DFT results

NpB₂C [No. 166]; DFT (LDA); density of electronic states g(E) within roughly 0.4 eV on either side of the Fermi level: 1.294 states/eV per atom; spin polarisation in the vicinity of the Fermi level: 63.00 %; maximum spin magnetic moment on a single atom: 2.696 μB; vs lab value: ordered moment = 1.05 μB (for Np, 4 K, 237Np Mössbauer spectroscopy)